monoclinic Ca$_{2}$Hf$_{3}$O$_{8}$ [No. 12]; r2SCAN; cell volume per atom 14.1 Å³ per atom
orthorhombic CuFeSeS [No. 21]; r2SCAN; largest site-resolved magnetic moment 3.14 Bohr magnetons; saturation magnetic polarisation J$_{s}$ 0.00 T; energy gain of the FM state over the most stable alternative spin configuration -450 meV per magnetic atom
inverse spinel Zn$_{2}$SnO$_{4}$ [No. 74]; r2SCAN; ε$_{∞}$ (r2SCAN) 4.08; vs experimental value: Zn2SnO4 (Fd-3m): electronic permittivity 4.06 (film, optical reflectance)
hexagonal MnO$_{2}$ [No. 176]; r2SCAN+U; cell volume per atom 10.3 Å³ per atom; vs experimental value: MnO2 (P42/mnm): volume 9.25 Å³/atom (diffraction)
cubic Li$_{2}$MgSi [No. 216]; r2SCAN; theoretical density 1.71 g/cm3; energy above the convex hull of competing phases 10 meV per atom; E$_{coh}$ 2.65 eV per atom
KCrTi3O8 [Cm]; r2SCAN; largest site-resolved magnetic moment 2.34 Bohr magnetons; saturation magnetic polarisation J$_{s}$ 0.00 T; energy gain of the FM state over the most stable alternative spin configuration -4 meV per magnetic atom
rhombohedral Ba$_{2}$ZnWO$_{6}$ [No. 166]; PBEsol; theoretical density 7.53 g/cm3
NbOBr2 [C2]; r2SCAN+rVV10; theoretical density 4.89 g/cm3; energy above the convex hull of competing phases -40 meV per atom; E$_{coh}$ 4.92 eV per atom
monoclinic CaH(BH$_{4}$) [No. 12]; PBEsol; theoretical density 1.59 g/cm3
Rb3CuAu2Bi2 [C2/m]; r2SCAN+rVV10; cell volume per atom 32.2 Å³ per atom
monoclinic Cu2GeS3 [Cc]; PBE; total magnetic moment per atom 0.00 μB/atom
tetragonal MnBe$_{5}$P$_{4}$ [No. 82]; r2SCAN+rVV10; bulk modulus B 86 GPa
Ti2Ni3Al [P-3m1]; PBE; theoretical density 6.27 g/cm3; energy above the convex hull of competing phases 19 meV per atom; E$_{coh}$ 5.25 eV per atom; electronic density of states at the Fermi level N(E$_{F}$) 0.93 per eV per atom
orthorhombic MgBe$_{2}$O$_{3}$ [No. 36]; AFQMC on cohesion (against r2SCAN); auxiliary-field quantum Monte Carlo correction to the cohesive energy -0.09 eV per atom
BaZnGa [P63/mmc], no spin; r2SCAN; modulus of rigidity (G) 15 GPa; modulus of elasticity in tension 39 GPa
tetragonal EuHI [No. 129]; r2SCAN+rVV10; theoretical density 6.30 g/cm3; energy above the convex hull of competing phases -39 meV per atom; E$_{coh}$ 3.41 eV per atom
tetragonal NaLaO$_{2}$ [No. 141], ion: Na, by: vacancy; the learned potential PET-MAD (on structures that it relaxed and DFT didn't); activation energy for Na vacancy hopping (machine-learned force field) 0.66 eV; activation energy for sodium migration in all three dimensions by the vacancy mechanism, from a machine-learned interatomic potential 0.66 eV
n = 2 Ruddlesden–Popper Sr$_{3}$Ti$_{2}$O$_{7}$; r2SCAN; total magnetic moment per atom 0.00 μB/atom
hexagonal Nb$_{3}$VS$_{6}$ [No. 182]; r2SCAN; cell volume per atom 17.8 Å³ per atom
orthorhombic BaCuCrTe$_{3}$ [No. 63]; r2SCAN (remark: the magnetic order is undecided); largest site-resolved magnetic moment 3.41 Bohr magnetons; saturation magnetic polarisation J$_{s}$ 0.21 T; magnitude of the spin polarization at the Fermi level 59 %; energy gain of the FM state over the most stable alternative spin configuration 0.6 meV per magnetic atom
cubic GdMgAu$_{2}$ [No. 225]; r2SCAN+rVV10; cell volume per atom 20.6 Å³ per atom
Ta2PdSe [C2/m]; r2SCAN; cell volume per atom 17.3 Å³ per atom
VTcCl6 [P1]; r2SCAN+rVV10; computed E$_{gap}$ 0.59 eV
tetragonal ThMnC [No. 131]; PBE; formation energy per atom -0.18 eV per atom